Computed values

formula, space group, system, observed, method, remark, result
TaYN2O, No. 12, -, -, PBEsol, -, volume 12 Å³/atom
Mo3S4Te2, P-3m1, -, -, r²SCAN+rVV10, -, density of states within about 0.2 eV of the Fermi level 0.288 states/eV per atom
SnCdSb2, No. 31, -, -, TASK, -, density of states within about 0.4 eV of the Fermi level 0.080 states/eV per atom
Pd2Si, No. 194, -, Pd2Si (P-62m): volume = 13.94 Å³/atom (diffraction), SevenNet-l3i5 (machine-learned potential), -, volume 15 Å³/atom
CuThNO, No. 129, -, -, MACE-MPA-0 (machine-learned potential), -, energy of formation -1.6 eV/atom
Ga6Mn, No. 63, -, -, MACE-MPA-0 (machine-learned potential), -, volume 17 Å³/atom
PbFCl-type YSF, -, -, -, MS2, -, calculated band gap 1.7 eV
Fe2CoMn, No. 123, "uniaxial ε_[001] = +1.5%, ε_⊥ = 0", -, MACE-MPA-0 (machine-learned potential), -, "energy relative to the unstrained cell 1.695 meV/atom; uniaxial stress, positive in tension 3.079 GPa"
Cd2ZnS2Te, P3m1, -0.75% uniaxial strain along [1-100], -, r²SCAN, -, volume 26 Å³/atom
ZrSrO3, No. 148, -, ZrSrO3 (Pnma): volume = 13.79 Å³/atom (diffraction), optB88-vdW, -, volume 15 Å³/atom
MgIrSrBa, No. 160, +1.2% biaxial strain parallel to (0001), -, r²SCAN, -, lattice constant a 4.603 Å; lattice constant c 24.87 Å; density 4.819 g/cm³; mean distance to the nearest neighbour 2.997 Å; shortest distance from Ba to its first shell of neighbours 3.388 Å; longest distance from Ba to its first shell of neighbours 3.410 Å
PAt3, R-3, -, -, HSE06+D3(BJ), -, lowest optical phonon at the zone centre (negative if imaginary) 31.94 cm⁻¹
Sn3ZrSe6Te2, No. 156, -, -, HSE06, -, density of states within about 0.4 eV of the Fermi level 0.122 states/eV per atom
Pt2Mo-type Ni2V, -, -, -, AM05, -, density of states within about 0.2 eV of the Fermi level 0.834 states/eV per atom; mean Fermi velocity 3.526 10⁵ m/s
ZnMgSrF6, No. 149, -0.5% biaxial strain parallel to (0001), -, HSE06, -, lattice constant a 5.279 Å; lattice constant c 5.243 Å; density 3.822 g/cm³; mean distance to the nearest neighbour 2.044 Å; shortest distance from Mg to its first shell of neighbours 1.986 Å; longest distance from Mg to its first shell of neighbours 1.986 Å
Cd3PbS4, No. 6, -, -, r²SCAN, -, energy of formation -0.7 eV/atom
FeMg2H6, No. 225, -, "a = 6.447 Å (cubic, powder, diffraction), density = 2.72 g/cm³", HSE06, -, lattice constant a 6.332 Å; density 2.892 g/cm³; mean distance to the nearest neighbour 1.705 Å
TiCdSO6, No. 163, -, -, PET-MAD-S 1.6 (machine-learned potential), -, elastic constant C44 42.00 GPa; Poisson's ratio (Hill average) 0.324; longitudinal speed of sound in a polycrystal 6.825 km/s; transverse speed of sound in a polycrystal 3.485 km/s; elastic Debye temperature 528.2 K
AgC2N3, No. 62, +1.5% biaxial strain parallel to (001), -, Hartree-Fock, -, calculated smallest direct gap 12.33 eV
Ga2AuAgS4, No. 17, -, -, PBEsol, -, volume 21 Å³/atom
EuFCl, No. 129, [001] axis strained uniaxially by +2%, "unstrained EuFCl (PbFCl type, P4/nmm): a = 4.118 Å", PBEsol, -, lattice constant a 3.981 Å; lattice constant c 7.042 Å; density 6.142 g/cm³; mean distance to the nearest neighbour 2.650 Å; shortest distance from Cl to its first shell of neighbours 3.003 Å; longest distance from Cl to its first shell of neighbours 3.461 Å
cubic Al3Ti, -, "uniaxial ε_[110] = -3%, ε_⊥ = 0", -, EAM (force field), without LO-TO splitting, top optical phonon 437 cm-1
Mn2IrNi3Ga2, P-4m2, -, -, r²SCAN, -, net moment 1.1 μB/atom
RhRb3H6, No. 225, -, -, LDA, -, Poisson's ratio (Hill average) 0.254; longitudinal speed of sound in a polycrystal 3.627 km/s; transverse speed of sound in a polycrystal 2.083 km/s; elastic Debye temperature 278.0 K
Ti4Cu5Pt, No. 156, -, -, PBEsol, -, density of states within about 0.2 eV of the Fermi level 0.795 states/eV per atom
HfCu2AgSe4, No. 121, -, -, SevenNet-l3i5 (machine-learned potential), -, energy of formation -0.5 eV/atom
AlZnAg2Te4, No. 39, -, -, r²SCAN, -, density of states within about 0.4 eV of the Fermi level 0.426 states/eV per atom; energy relative to the I-4 order 10.46 meV/atom
TlNO2, No. 152, -2.4% biaxial strain parallel to (0001), -, optB88-vdW, -, calculated band gap 1.6 eV
ZnCa2AsSb, No. 36, -, -, r²SCAN, -, mean electron mass 0.33 m_e
Rb2AgTlF6, Fm-3m, -, -, M06-SX, -, calculated smallest direct gap 2.362 eV
Cd3MgS2Se2, No. 160, -, -, TPSSh, -, calculated smallest direct gap 1.215 eV
Al2PAs, No. 115, -, -, rev-vdW-DF2, -, lowest optical phonon at the zone centre (negative if imaginary) 118.4 cm⁻¹